Simulation summary

## ordered Mo0.5W0.5Se3 [Amm2]
r²SCAN+rVV10 results
formation enthalpy: -0.03 eV per atom

## CaMg3Zn [P21/m]
hybrid DFT (HSE06) results
remark: doubtful: it includes the strain energy of another functional's geometry
formation enthalpy: -0.10 eV per atom

## Na3Bi3ZrS8 [R-3m]
DFT (r2SCAN) results
formation enthalpy: -1.07 eV per atom

## HfTa2TiSe8 [Cm], sheet, 1 layer
rVV10 results
formation enthalpy: -0.83 eV per atom

## MnGeCl4 [C2/m]
hybrid DFT (HSE06) results
remark: doubtful: it includes the strain energy of another functional's geometry
formation enthalpy: -1.17 eV per atom

## YCu4P2 [P42/mnm]
optB86b-vdW results
remark: doubtful: it includes the strain energy of another functional's geometry
formation enthalpy: -0.57 eV per atom

## SrYSb [I4/mmm]
PET-MAD-S 1.6 (machine-learned potential) results
formation enthalpy: -1.03 eV per atom

## Fe5Ir [Cmmm]
SevenNet-0 (machine-learned potential) results
formation enthalpy: -0.16 eV per atom

## Ca3Mg4 [P63/m]
PET-OMat-S (machine-learned potential) results
formation enthalpy: -0.02 eV per atom

## In2AlAs2Sb [I-4m2]
PBEsol+D3(BJ) results
remark: doubtful: it includes the strain energy of another functional's geometry
formation enthalpy: -0.12 eV per atom

## Hf6N5 [C2/m]
AM05 results
remark: doubtful: it includes the strain energy of another functional's geometry
formation enthalpy: -1.88 eV per atom

## Ni3In [P63/mmc]
AM05 results
remark: doubtful: it includes the strain energy of another functional's geometry
formation enthalpy: -0.08 eV per atom
observed: formation enthalpy -46.93 kJ/mol (298.15 K, experimental value quoted from Schmid)

## monoclinic arsenic telluride
vdW-DF-C09 results
remark: doubtful: it includes the strain energy of another functional's geometry
formation enthalpy: 0.00 eV per atom
observed: formation enthalpy -37.7 kJ/mol (monoclinic, 298.15 K)

## Sc3Sb2Te [C2/c]
DFT-PBEsol results
formation enthalpy: -1.08 eV per atom

## Cs2Rb2Cd4SbAs3 [I4mm]
MACE-MPA-0 (machine-learned potential) results
formation enthalpy: -0.40 eV per atom

## In4AlGa7P6As6 [P1]
DFT-PBEsol results
formation enthalpy: -0.27 eV per atom

## FeNiSe4 [C2/m]
DFT (LDA) results
remark: doubtful: it includes the strain energy of another functional's geometry
formation enthalpy: -0.31 eV per atom

## IrRh2In4 [R-3m]
SCAN+rVV10 results
remark: doubtful: it includes the strain energy of another functional's geometry
formation enthalpy: -0.33 eV per atom

## Ti13Ni2 [P-1]
DFT-PBEsol results
formation enthalpy: -0.09 eV per atom

## Pb2CdS3 [Immm]
PET-MAD-S 1.6 (machine-learned potential) results
formation enthalpy: -0.70 eV per atom

## Ti2RuNiGe2 [Pmn21]
DFT (r2SCAN) results
formation enthalpy: -0.65 eV per atom

## ordered In0.5Ga0.5AlBSb3 [C2]
PET-OMAD-S (machine-learned potential) results
formation enthalpy: 0.20 eV per atom

## CdCuBi4S8 [C2/m]
DFT-PBEsol results
formation enthalpy: -0.37 eV per atom

## TiS (titanium monosulfide) [I41md]
DFT-PBEsol results
formation enthalpy: -1.65 eV per atom
observed: TiS (hexagonal, P63/mmc): formation enthalpy -269 kJ/mol (298 K)